{"compound": "Ba2In2O6Sr", "space_group": "I4/mmm, No. 139", "method": "r2SCAN meta-GGA", "B0 [GPa]": 104}
{"compound": "Cu2O4Y", "space_group": "C2/c, No. 15", "method": "r2SCAN meta-GGA", "B0 [GPa]": 175}
{"compound": "Hf2Ir2Sn", "space_group": "P4/mbm, No. 127", "method": "r2SCAN meta-GGA", "B0 [GPa]": 180}
{"compound": "CuGeHf", "space_group": "I4/mmm, No. 139", "method": "r2SCAN meta-GGA", "B0 [GPa]": 148}
{"compound": "Cr2Li2N8OSr6", "space_group": "P-1, No. 2", "method": "r2SCAN meta-GGA", "B0 [GPa]": 82}
{"compound": "Ba3Bi2O7", "space_group": "I4/mmm, No. 139", "method": "r2SCAN meta-GGA", "B0 [GPa]": 104}
{"compound": "Nb2Si6V", "space_group": "C222, No. 21", "method": "r2SCAN meta-GGA", "B0 [GPa]": 183}
{"compound": "La6SiAs2Se3", "space_group": "C2/m", "method": "r2SCAN+rVV10", "B0 [GPa]": 71}
{"compound": "orthorhombic osmium diboride", "method": "r2SCAN meta-GGA", "B0 [GPa]": 324, "experiment": "bulk modulus = 365 GPa (X-ray diffraction under pressure)"}
{"compound": "Fe2Ge2Sc", "space_group": "I4/mmm, No. 139", "method": "r2SCAN meta-GGA", "B0 [GPa]": 120}
{"compound": "BaGa2S6Sn", "space_group": "C2/c, No. 15", "method": "r2SCAN+rVV10", "B0 [GPa]": 53}
{"compound": "C8H6Br2Cu2N4", "space_group": "P21/c, No. 14", "method": "r2SCAN+rVV10", "B0 [GPa]": 20}